DFT results

Compound & Symmetry & Case & Functional & Result & measured \\
\hline
GeZn & P$\bar{1}$ & on the lattice of AlGe & r2SCAN & electronic density of states near the Fermi level (within about 0.2 eV) 0.473 states/eV per atom; average electron speed at the Fermi level 7.121 10⁵ m/s; intraband plasma frequency ω$_{p}$ (isotropic average) 6.141 eV; ⟨ρλ⟩ (orientational average) 11.22 10⁻¹⁶ Ω m² & - \\
Al$_{2}$BGa$_{2}$Sb$_{5}$ & R3m & - & PBEsol & cell volume per atom 27 Å3/atom & - \\
Hf2ZnN & R-3m & - & PBEsol & cell volume per atom 15 Å3/atom & - \\
Ag$_{3}$Cd & Pm$\bar{3}$m & - & MS2 & formation energy per atom -0.1 eV atom⁻¹ & - \\
BaSr2CaSe4 & Cmmm & +1.5% biaxial strain in the (010) plane, other dimensions held & LDA & computed bandgap energy 1.8 eV & - \\
Ga$_{2}$MgSe$_{4}$ & Fd$\bar{3}$m & - & r2SCAN0 & computed bandgap energy 2.4 eV & Ga2MgSe4 (defect chalcopyrite-like, tetragonal, I-4): band gap = 2.96 eV (powder, 300 K, UV-Vis-NIR diffuse reflectance) \\
AlCuY & P$\bar{6}$2m & - & PBEsol & 300 K lattice-scattering resistivity in the basal plane 39.99 μΩ·cm; c-axis resistivity due to electron-phonon scattering at 300 K 15.38 μΩ·cm; dimensionless electron–phonon coupling λ$_{el}$-ph 0.278; electron mean free path λ (300 K) 7.205 nm & - \\
NbS$_{2}$Se$_{2}$W & P$\bar{6}$m2 & on the lattice of WVS2Se2 & r2SCAN+D3(BJ) & min. optical phonon freq. at Γ (imag. as negative) 26.52 1/cm & - \\